Computed values

NbO$_6$ScSr$_2$ (C2/c, monoclinic) | DFT (PBEsol) (remark: without LO-TO splitting) | highest-frequency Γ mode without LO–TO splitting: 808 cm^-1
ordered Ge$_{0.5}$Si$_{0.5}$C (P3m1, trigonal) | MACE-MPA-0 (machine-learned potential) (remark: without LO-TO splitting) | highest-frequency Γ mode without LO–TO splitting: 762 cm^-1
Al$_7$Zn (R$\bar{3}$m, rhombohedral) | PET-MAD-S 1.6 (machine-learned potential) (remark: without LO-TO splitting) | highest-frequency Γ mode without LO–TO splitting: 333 cm^-1
P$_2$PbSi (R3m, rhombohedral), at a pressure of 1 GPa | PBE+D3(BJ) (remark: without LO-TO splitting) | highest-frequency Γ mode without LO–TO splitting: 543 cm^-1
Co2HfPt2 (I4/mmm) | MACE-MPA-0 (machine-learned potential) (remark: without LO-TO splitting) | highest-frequency Γ mode without LO–TO splitting: 182 cm^-1
STeTi, freestanding sheet, biaxially strained in plane by +1% | SevenNet-l3i5 (machine-learned potential) (remark: without LO-TO splitting) | highest-frequency Γ mode without LO–TO splitting: 305 cm^-1
GeHfNi (F$\bar{4}$3m, cubic) | DFT (PBE) (remark: without LO-TO splitting) | highest-frequency Γ mode without LO–TO splitting: 237 cm^-1
Hf$_5$N$_8$Si (I$\bar{4}$, tetragonal) | PET-OMat-S (machine-learned potential) (remark: without LO-TO splitting) | highest-frequency Γ mode without LO–TO splitting: 797 cm^-1
N$_3$NbTa$_2$ (P$\bar{6}$m2, hexagonal) | PET-OMAD-S (machine-learned potential) (remark: without LO-TO splitting) | highest-frequency Γ mode without LO–TO splitting: 604 cm^-1
AgBiO2 (R-3m) | SevenNet-0 (machine-learned potential) (remark: without LO-TO splitting) | highest-frequency Γ mode without LO–TO splitting: 392 cm^-1
Na3AgO (Pm-3m), -2.4% biaxial strain in the (001) plane, other dimensions held | MACE-MPA-0 (machine-learned potential) (remark: without LO-TO splitting) | highest-frequency Γ mode without LO–TO splitting: 324 cm^-1
C$_2$TaTi (P4/mmm, tetragonal) | PET-MAD-S 1.6 (machine-learned potential) (remark: without LO-TO splitting) | highest-frequency Γ mode without LO–TO splitting: 572 cm^-1
MnP-type nickel monosilicide (Pnma, orthorhombic), (001)-plane biaxial strain: +3% | GFN1-xTB (tight binding) (remark: doubtful: it relaxed to a cell whose proportions differ from the given one's by over 8%; without LO-TO splitting) | highest-frequency Γ mode without LO–TO splitting: 274 cm^-1 [lab value: NiSi (Pnma): highest zone-centre phonon = 398 cm⁻¹ (film, Raman scattering at room temperature)]
ordered CdS$_{0.5}$Se$_{0.5}$ (P4/mmm, tetragonal), uniaxial strain ∥ [001]: +1.6% | DFT (PBEsol) (remark: without LO-TO splitting) | highest-frequency Γ mode without LO–TO splitting: 185 cm^-1
WO3 (P4/nmm), -1.5% biaxial strain in the (110) plane | MACE-MPA-0 (machine-learned potential) (remark: without LO-TO splitting) | highest-frequency Γ mode without LO–TO splitting: 1016 cm^-1
ordered Hf$_{0.5}$Zr$_{0.5}$O$_2$ (P$\bar{4}$m2, tetragonal), at a pressure of 9 GPa | DFT (PBEsol) (remark: without LO-TO splitting) | highest-frequency Γ mode without LO–TO splitting: 690 cm^-1